Calculated properties

formula	space group	case	method	remark	volume [Å³ per atom]	lab value
FePtNi2Si5	Imm2	-	r2SCAN	doubtful	14	-
SnSi6C2Ge5	R3m	-	r2SCAN	-	19	-
1T-platinum diselenide	P-3m1	-	LDA	-	20	volume = 20.18 Å³/atom (diffraction)
Cs2BaSrTe2F2	P4mm	-	PBEsol	-	32	-
Cu3AgNb4O12	P1	at 2.5 GPa	PBEsol	-	11	-
La3Cu2	I4/mmm	-	SevenNet-l3i5 (machine-learned potential)	doubtful: it relaxed to a cell whose proportions differ from the given one's by over 8%	27	-
CuBSeS	P-4	-	PET-MAD-S 1.6 (machine-learned potential)	-	15	-
Nb2Co4Si3	P-3m1	-	LDA	-	12	-
NbCrIr6	P4/mmm	-	PBEsol	-	14	-
ZrTa2WC4	C2/m	-	HSE06	-	11	-
CoSnO3	R-3	-1% uniaxial strain along [0001]	BEEF-vdW	-	12	-
Co3Zn4	R-3m	-	r2SCAN+rVV10	doubtful: the cells may differ in a second way, such as a distortion that only some of them made, so their differences needn't come from the stated change	12	-
Ni8B3C	P422	-	HISS	-	8	-
CoCu6Al7	P2/m	-0.75% biaxial strain in the (001) plane	PBEsol	-	13	-
chlorotrifluoromethane (CClF3)	Cmc21	at 4 GPa	LDA	-	11	-
potassium tetrachloroplumbate(II) (K2PbCl4)	C2/m	-	PET-OMat-S (machine-learned potential)	-	33	-